{"formula": "CoPt₃", "sg": "Cmmm", "xc": "EAM (force field)", "volume [Å³ per atom]": 14, "measured": "CoPt3 (Pm-3m): volume 14.06 Å³/atom (diffraction)"}
{"formula": "CrTi₂NbN₄", "sg": "R3m", "xc": "TPSS", "remark": "doubtful: it includes the strain energy of another functional's geometry", "formation energy [eV per atom]": -1.2}
{"formula": "mercurous iodide", "sg": "I4/mmm", "xc": "r2SCAN+D3(BJ)", "electron effective mass [electron masses]": 0.21}
{"formula": "Sb2STe2", "sg": "P2/m", "case": "+1% uniaxial strain along [010]", "xc": "rev-vdW-DF2", "volume [Å³ per atom]": 30}
{"formula": "Si₂H₇NS", "sg": "Cc", "case": "under biaxial strain of +0.75% in the (001) plane", "xc": "rVV10", "volume [Å³ per atom]": 12}
{"formula": "VCu8", "sg": "I4/mmm", "case": "+4.5% uniaxial strain along [001]", "xc": "HSE06", "remark": "not the ground state", "density of states within about 0.2 eV of the Fermi level [states/eV per atom]": 0.255, "spin polarisation near the Fermi level [%]": 7.46, "largest spin moment on one atom [μB]": 2.304}
{"formula": "CoCu2Al4", "sg": "C2/m", "xc": "HSE06", "density of states within about 0.2 eV of the Fermi level [states/eV per atom]": 0.316}
{"formula": "Sn₃Si₂", "sg": "R3̄m", "case": "under 2 GPa pressure", "xc": "GFN1-xTB (tight binding)", "volume [Å³ per atom]": 28}
{"formula": "wurtzite CdS", "sg": "P63mc", "xc": "WC", "calculated band gap [eV]": 1.1, "measured": "band gap 2.42 eV (bulk)"}
{"formula": "nitrous oxide", "sg": "Pnma", "case": "shear strain of +2.25% between the [001] and [100] directions", "xc": "HSE06+D3", "calculated band gap [eV]": 7.6}
{"formula": "La₅Nb₂O₁₂", "sg": "C2/m", "case": "uniaxial [100] strain of +0.75%", "xc": "MACE-MPA-0 (machine-learned potential)", "energy relative to the unstrained cell [meV/atom]": 0.397, "uniaxial stress, positive in tension [GPa]": 1.095}
{"formula": "lanthanum copper oxysulfide", "sg": "P4/nmm", "xc": "SCAN+rVV10", "hole mass (harmonic mean over directions) [m_e]": 0.874}